First-principles data

Formula & Symmetry & experiment & Method & Result \\
\hline
Ba₃In₂O₆ & I4/mmm, tetragonal & - & DFT-HSE06 & calculated direct band gap 2.89 eV; density 6.44 g cm⁻³; energy relative to competing phases -7 meV atom⁻¹ \\
SrCaAs₂ & P6̄2m, hexagonal & - & r²SCAN+rVV10 & calculated direct band gap 1.06 eV \\
Cd₃O₂S & Cmc2₁, orthorhombic & - & DFT-HSE06 & calculated direct band gap 1.47 eV; density 5.90 g cm⁻³ \\
TlHgF₂ & C2/m, monoclinic & - & DFT-HSE06 & calculated direct band gap 3.45 eV \\
SrS₂ & I4/mcm, tetragonal & - & DFT-HSE06 & calculated direct band gap 3.04 eV \\
monoclinic GaAlO₃ & C2/m, monoclinic & GaAlO3 (alloy, R-3c): band gap 6.45 eV (film, XPS energy-loss onset) & DFT-HSE06 & calculated direct band gap 5.22 eV; density 4.88 g cm⁻³; energy relative to competing phases 1 meV atom⁻¹ \\
MgAl₂GeSb₄ & I4̄, tetragonal & - & DFT-HSE06 & calculated direct band gap 0.75 eV \\
NaGeNS & Pmn2₁, orthorhombic & - & DFT-HSE06 & calculated direct band gap 1.69 eV \\
Sr4Sb2O & I4mm & - & DFT-HSE06 & calculated direct band gap 1.69 eV \\
LiCeON & P4/nmm & - & DFT-HSE06 & calculated direct band gap 2.84 eV \\
LiLu(CN2)2 & C2/m & - & DFT-HSE06 & calculated direct band gap 5.03 eV; density 4.36 g cm⁻³ \\
chalcopyrite AgGaSe₂ & - & band gap 1.7 eV (optical absorption edge) & r²SCAN+D4 & calculated direct band gap 0.88 eV \\
FeGaN2 & I-42d & - & DFT-r2SCAN & calculated direct band gap 1.80 eV \\
CsHgSO₄ & C2/m, monoclinic & - & DFT-HSE06 & calculated direct band gap 4.77 eV \\
SrHF & P4₂/mmc, tetragonal & - & DFT-HSE06 & calculated direct band gap 3.92 eV \\
K₂LiVF₆ & Fm3̄m, cubic & - & r²SCAN+U & calculated direct band gap 1.83 eV \\